NiAg₂Cu₄ (space group I4mm), neutral Cu on the Ni site, 35-atom cell / HISS / electronic DOS in a window of about ±0.4 eV centered on the Fermi energy 0.223 states/eV per atom
Ba₂PdAu₃Zn₄ (space group P4̄m2), Ga incorporated on the Au sublattice (4-fold site), 1 in 12 / r2SCAN / electronic DOS in a window of about ±0.4 eV centered on the Fermi energy 0.457 states/eV per atom
Ti₄GaGeN₂ (space group P6̄m2), Sn incorporated on the Ga sublattice, 1 in 4 / PBEsol / electronic DOS in a window of about ±0.4 eV centered on the Fermi energy 0.496 states/eV per atom
CrPt2Ni (space group P4/mmm) / PBEsol / electronic DOS in a window of about ±0.4 eV centered on the Fermi energy 1.159 states/eV per atom / spin polarization near the Fermi level 62.86 % / Hill shear modulus 118.9 GPa / Young's modulus (Voigt–Reuss–Hill average) 307.0 GPa / elastic stiffness constant C11 359.0 GPa / elastic stiffness constant C12 194.7 GPa
Hf₂In₄Ga (space group P4/mbm) / PBEsol / electronic DOS in a window of about ±0.4 eV centered on the Fermi energy 0.471 states/eV per atom
BaMgAu2Ga (space group I-4m2) / optB88-vdW / electronic DOS in a window of about ±0.4 eV centered on the Fermi energy 0.522 states/eV per atom
MgMoPt₆ (space group P4/mmm), Cd incorporated on the Mg sublattice, 1 in 4 / HSE06 / electronic DOS in a window of about ±0.4 eV centered on the Fermi energy 0.472 states/eV per atom
Sc₃IrRhCu (space group C2/m) / SOGGA / electronic DOS in a window of about ±0.4 eV centered on the Fermi energy 0.571 states/eV per atom
Hf₄SeS (space group P6̄m2), neutral interstitial O, 24-atom cell / PBEsol / electronic DOS in a window of about ±0.4 eV centered on the Fermi energy 0.443 states/eV per atom
spinel HgCr₂Se₄ / r2SCAN / electronic DOS in a window of about ±0.4 eV centered on the Fermi energy 0.094 states/eV per atom / spin polarization near the Fermi level 60.19 % / maximum local spin moment 3.074 Bohr magnetons [expt.: ordered moment 3 μB (for Cr, 2 K, saturation magnetization per Cr ion)]
NbIrZn (space group P6̄2m), Mg incorporated on the Zn sublattice, 1 in 9 / r²SCAN+SOC / electronic DOS in a window of about ±0.4 eV centered on the Fermi energy 0.678 states/eV per atom
Sc₃NiAu₂ (space group P3̄m1), Pt incorporated on the Au sublattice (site 3 of 3), 25% Pt / r²SCAN+SOC / electronic DOS in a window of about ±0.4 eV centered on the Fermi energy 0.650 states/eV per atom